Simulation summary

Au4Mg2GdCa in P4/mmm by DFT-r2SCAN → atomic volume 20.9 Å³/atom
WLi2Cl6 in C2/m by r2SCAN+rVV10 → atomic volume 22.1 Å³/atom
szomolnokite (FeSO4·H2O) in C2/c by r2SCAN+U → atomic volume 10.2 Å³/atom; vs expt.: volume = 10.12 Å³/atom (298 K, diffraction)
ZrSr2Cl8 in P-1 by r2SCAN+rVV10 → atomic volume 28.1 Å³/atom
HfBaSiO5 in C2/c by DFT-r2SCAN → atomic volume 14.2 Å³/atom
Ge2Sb2Te2Se3 in P-3m1 by r2SCAN+D4 → atomic volume 27.4 Å³/atom
NiThSb in Pnma by DFT-r2SCAN → atomic volume 22.9 Å³/atom
MoNaSe2 in P-1, spin polarisation off by DFT-r2SCAN → atomic volume 19.8 Å³/atom
Th4Y2O11 in Cm by DFT-r2SCAN → atomic volume 14.9 Å³/atom
ErMgF5 in Immm by DFT-r2SCAN → atomic volume 11.3 Å³/atom
lead selenide in P63/mmc by r2SCAN+rVV10 → atomic volume 29.0 Å³/atom; vs expt.: PbSe (Fm-3m): volume = 28.67 Å³/atom (298 K, diffraction)
La4Ti3O12 in R-3 by DFT-PBE → atomic volume 12.6 Å³/atom; vs expt.: volume = 12.33 Å³/atom (diffraction)